Simulation summary

Task: estimate the DFT (PBEsol) result for AlB2N2P [P3m1, trigonal].
Answer: shear modulus (Hill average) 103.3 GPa, Young's modulus (Hill average) 264.8 GPa, elastic constant C11 328.4 GPa, elastic constant C12 144.6 GPa, elastic constant C13 91.29 GPa and elastic constant C33 525.5 GPa

Task: estimate the DFT (r2SCAN) result for O3-NaScO2 [R-3m, rhombohedral] (+1% equibiaxial strain in (0001)).
Answer: volume 12 Å³/atom
In experiments on unstrained NaScO2 (R-3m), the volume is 11.77 Å³/atom (diffraction).

Q: What does WC give for RhGa3 [Pm-3m, cubic] (at the lattice parameters of RhAl3)?
A: The density of states within about 0.2 eV of the Fermi level is 0.531 states/eV per atom.

Q: What does DFT (PBEsol) give for alpha-titanium (-1.5% equibiaxial strain in (0001))?
A: The resistivity times mean free path, ρλ (in the basal plane) is 13.16 10⁻¹⁶ Ω m², the resistivity times mean free path, ρλ (along c) is 9.501 10⁻¹⁶ Ω m², the energy relative to the unstrained cell is 4.985 meV/atom and the mean in-plane stress, positive in tension is -3.201 GPa.